DFT results

According to PBEsol+D3(BJ), the (11-20) face of rhombohedral CdInAlO4 (cadmium indium aluminum oxide) (space group R3m, rhombohedral) (8.4 Å film) (remark: doubtful: it includes the strain energy of another functional's geometry) has a surface energy of 1.41 J/m2.

At the LDA level, F substituting for O in nitratine (NaNO3) (space group R-3c) (8.33% F) shows a net spin moment of the cell of 1 μB and a largest spin moment on one atom of 0.462 μB.

At the PET-OMat-S (machine-learned potential) level, tetragonal WRuN (tungsten ruthenium nitride) (space group P4/nmm, tetragonal) shows a shear modulus (Hill average) of 139.3 GPa, a Young's modulus (Hill average) of 365.7 GPa, an elastic constant C11 of 628.9 GPa, an elastic constant C12 of 216.1 GPa, an elastic constant C13 of 197.8 GPa and an elastic constant C33 of 473.9 GPa.

At the LDA level, a hexagonal Mg4SSe3(11-20) slab (space group P-6m2, hexagonal) (11.1 Å film) shows an ionization energy of 5.55 eV.

At the r2SCAN+rVV10 level, the (100) face of tetragonal LaIrSi3 (lanthanum iridium silicide) (space group I4mm, tetragonal) (4.3 Å film) shows a work function of 4.23 eV.

According to PBEsol, In2GaAlN4 (space group I-4) (under +1.5% of biaxial strain in the (001) plane) has a lattice constant a of 4.803 Å and a lattice constant c of 9.099 Å.

At the PBEsol level, cubic AlB3P4 (space group P-43m, cubic) (remark: doubtful) shows a mean electronic relative permittivity of 10.07 and a long-wavelength refractive index (mean over directions) of 3.173.

According to PBE, YPtSb (space group F-43m) (remark: doubtful: the gap is so narrow that the bands may be crossed or inverted) has a calculated smallest direct gap of 0.087 eV. In the lab, YPtSb (F-43m) shows a band gap of 0.16 eV (high-temperature resistivity).

At the PBE level, orthorhombic Ti2HfCN2 (space group Immm, orthorhombic) (under -0.8% of biaxial strain in the (100) plane (on the ordered crystal's own axes)) shows a density of states within about 0.4 eV of the Fermi level of 0.317 states/eV per atom.

According to PBEsol, the (0001) surface of rhombohedral Bi (space group R-3m) (3.9 Å film) has an electron affinity of 4.22 eV.

According to SevenNet-l3i5 (machine-learned potential), the (11-20) surface of FePt (space group R-3m) (4.0 Å film) has a surface energy of 2.10 J/m2.

According to PBEsol, a neutral O vacancy in trigonal MnP2O6 (space group P-31m, trigonal) (27-atom cell, from the pure elements) has a defect formation energy of 5.09 eV.